Calculated properties

Compound  Space group  Case  experiment  Functional  Remark  Result
V  Im-3m  at 6 GPa  -  DFT (r2SCAN)  -  density of states N(E) averaged over approximately E$_{F}$ ± 0.2 eV 1.669 states/eV per atom; Fermi-surface average of v$_{F}$ 4.170 10⁵ m/s
CsCl-type YZn  -  -  volume = 22.90 Å³/atom (diffraction)  rVV10  -  volume per atom 23.0 A^3/atom
A15 W$_{3}$Si  No. 223  -  -  DFT (LDA)  -  density of states N(E) averaged over approximately E$_{F}$ ± 0.2 eV 0.419 states/eV per atom
Li4HCl3  Pm-3m  -  -  r2SCAN+rVV10  -  theoretical electronic band gap 5.48 eV
zinc-blende aluminum monophosphide  -  at 1 GPa  AlP (zincblende, F-43m) at ambient pressure: thermal conductivity = 0.9 W/(cm K)  PET-MAD-S 1.6 (machine-learned potential)  -  Tr(κ$_{L}$)/3 at 300 K 120.7 W m-1 K-1; direction-averaged lattice contribution to the thermal conductivity at 300 K with every element isotopically pure 120.7 W m-1 K-1
Y$_{2}$AlN$_{3}$  No. 164  -  -  hybrid DFT (HSE06)  -  theoretical electronic band gap 1.44 eV
InAl$_{2}$PAs$_{2}$  No. 156  -0.75% uniaxial strain along [1-100]  -  HSE06@PBE  -  theoretical E$_{g}$ (direct) 1.669 eV
ordered Ba$_{0.5}$Sr$_{0.5}$Mg$_{2}$Sb$_{2}$  No. 12  -  -  DFT (r2SCAN)  doubtful: it includes the strain energy of another functional's geometry  formation energy -0.94 eV atom⁻¹
wurtzite aluminium nitride  No. 186  -  -  PBE+D4  -  m$_{h}$* (harmonic average over directions) 0.670 m0
anti-NiAs-type niobium(III) nitride  -  +2% biaxial strain in the (0001) plane  unstrained NbN (phase not stated): band gap = 0 eV (a metal, no gap)  DFT-PBE  -  theoretical electronic band gap 0.00 eV
CsCl-type caesium iodide  No. 221  -  volume = 47.62 Å³/atom (diffraction)  PET-OMAD-S (machine-learned potential)  -  volume per atom 45.6 A^3/atom
Zr$_{2}$HfN$_{3}$  No. 164  -  -  DFT (r2SCAN)  -  elastic stiffness constant C$_{33}$ 438.5 GPa; elastic stiffness constant C$_{44}$ 191.7 GPa; isotropically averaged Drude plasma energy 8.238 eV; unscreened plasma energy in the basal plane 8.361 eV; unscreened plasma frequency along c 7.987 eV; orientation-averaged ρλ product 7.387 10⁻¹⁶ Ω m²
rock-salt YS  Fm-3m  +1.6% biaxial strain in the (001) plane, other dimensions held  -  DFT (r2SCAN)  -  phonon contribution to the basal-plane electrical resistivity at 300 K 37.56 μΩ cm; c-axis electron-phonon resistivity at 300 K 31.68 μΩ cm; λ 0.953; electron mean free path (EMFP) at 300 K 2.992 nm
TaW$_{7}$  No. 229  -  -  DFT (r2SCAN)  without LO-TO splitting  highest-frequency Γ mode without LO–TO splitting 227 cm-1
cubic dilithium sulfide  -  -  -  GLLB-SC  -  m$_{h}$* (harmonic average over directions) 0.833 m0
wurtzite copper monochloride  No. 186  -  volume = 21.25 Å³/atom (diffraction)  DFT-PBE  -  volume per atom 20.1 A^3/atom